First-principles data

According to PET-OMat-S+D3(BJ) (machine-learned potential), LiAlBr4 (space group P-4m2, #115) has a lowest zone-center optical phonon frequency (negative if imaginary) of 21.46 cm-1.
At the optB88-vdW level, FeC2N2S2 (space group P-1, #2) shows a largest on-site spin moment of 1.820 μ_B. In experiments on FeC2N2S2 (C2/m), the ordered moment is 4.95 μB (for Fe, 10 K, neutron powder diffraction).
At the DFT (LDA) level, Nb2C (space group P-3m1, #164) shows a ΔH_f of -0.6 eV/atom. When Nb2C (phase not stated) is measured, the formation enthalpy is -186.3 kJ/mol (298 K).
According to PBEsol+SOC, fcc Cd has a calculated band gap of 0.0 eV. When Cd (P63/mmc) is measured, the band gap is 0 eV (a metal, no gap).
At the DFT-PBEsol level, Sn (space group P63/mmc, #194) shows an electronic density of states near the Fermi level (within about 0.2 eV) of 0.046 states/eV per atom.
According to DFT-PBE, cubic CdF2 has a static k value of 9. Measurements on it find a static permittivity of 8.33 (300 K, 100 kHz to 10 MHz).
According to PET-OMat-S (machine-learned potential), Li2VSe2 (space group I222, #23) has a cell volume per atom of 21 Å³ per atom.
According to DFT-PBEsol, CdSn2Se2Te (space group C2, #5) (C2 ordering, 50% unlike pairs) has a cell volume per atom of 27 Å³ per atom.